Experiment gives Ta2Ca2O7 (Fd-3m) at ambient pressure a volume of 12.67 Å³/atom (diffraction). pyrochlore Ta<sub>2</sub>Ca<sub>2</sub>O<sub>7</sub> (P = 5 GPa) was studied in r²SCAN, where its volume per atom equals 12.5 A^3/atom.
As measured, unstrained YbCo2 (Fd-3m) has a volume of 15.04 Å³/atom (diffraction). Within GGA-PBEsol, YbCo2 [Fd-3m] (+1% biaxial strain in the (001) plane) is found to have a volume per atom of 14.4 A^3/atom.
InCu<sub>4</sub>La [No. 216] was studied in vdW-DF3-opt1, where its volume per atom equals 16.3 A^3/atom.
NbF<sub>4</sub> [No. 139] ([100] axis strained uniaxially by +2%) was studied in vdW-DF2, where its volume per atom equals 14.3 A^3/atom.
Cu<sub>2</sub>Ba [No. 191] was studied in r²SCAN, where its volume per atom equals 24.6 A^3/atom.
SnPb5Te6 [P-31m] was studied in HSE03, where its volume per atom equals 34.9 A^3/atom.
Within GGA-PBEsol, Ga<sub>2</sub>IrSc [No. 63] ([010] axis strained uniaxially by -1.5%) is found to have a volume per atom of 16.4 A^3/atom.
Within DFT-LDA, Rh<sub>2</sub>ZrSc [No. 225] is found to have a volume per atom of 16.3 A^3/atom.
AlSc<sub>2</sub>Y<sub>2</sub>N<sub>5</sub> [No. 71] was studied in PET-OMat-S (machine-learned potential), where its volume per atom equals 12.4 A^3/atom.
Within SevenNet-0 (machine-learned potential), NiMgP [No. 187] is found to have a volume per atom of 14.9 A^3/atom.
Within HSE, Zn<sub>3</sub>HgMg<sub>2</sub>Te<sub>6</sub> [No. 156] is found to have a volume per atom of 31.6 A^3/atom.
Within r²SCAN, Ti4Al3 [P6/mmm] is found to have a volume per atom of 16.2 A^3/atom.
GaRu<sub>2</sub>W [No. 123] was studied in vdW-DF3-opt1, where its volume per atom equals 14.0 A^3/atom.
Within MACE-MPA-0 (machine-learned potential), Mg3Ni4Pd2Sb3 [Imm2] is found to have a volume per atom of 15.8 A^3/atom.
ordered Rb<sub>0.5</sub>Cs<sub>0.5</sub>TlBr<sub>0.5</sub>Cl<sub>1.5</sub> [No. 6] was studied in PET-OMAD-S (machine-learned potential), where its volume per atom equals 35.8 A^3/atom.
FeMnB<sub>2</sub> [No. 38] (+3% biaxial strain parallel to (001)) was studied in r²SCAN, where its volume per atom equals 8.7 A^3/atom.